Simulation summary

[DFT-PBEsol] MnZrO3 (R3c): calculated lowest direct band-gap energy E_dir = 1.784 eV
[DFT-r2SCAN] Rb2PbTe2 (Ibam): calculated lowest direct band-gap energy E_dir = 1.866 eV
[DFT-r2SCAN] Cs2LiCoI6 (P-3m1): calculated lowest direct band-gap energy E_dir = 1.254 eV
[DFT-HSE06] MgCdSeTe (R3m), -1% (10-10) biaxial strain: calculated lowest direct band-gap energy E_dir = 1.805 eV, energy difference ΔE with respect to the unstrained lattice = 1.406 meV per atom, mean biaxial stress (tension positive) = -0.671 GPa
[SCAN] AgZnAsO4 (I-4): calculated lowest direct band-gap energy E_dir = 1.853 eV
[DFT-HSE06] YTeF (P4/nmm): calculated lowest direct band-gap energy E_dir = 1.047 eV
[r2SCAN+rVV10] Ga2AlN3 (Cm), Cm configuration, 39% heteroatomic pairs: calculated lowest direct band-gap energy E_dir = 3.001 eV [observed: Ga2AlN3 (alloy, P63mc): band gap 4.09 eV (film, photoluminescence peak)]
[HSE06+D3(BJ)] GaBr2I (C2/m): calculated lowest direct band-gap energy E_dir = 3.842 eV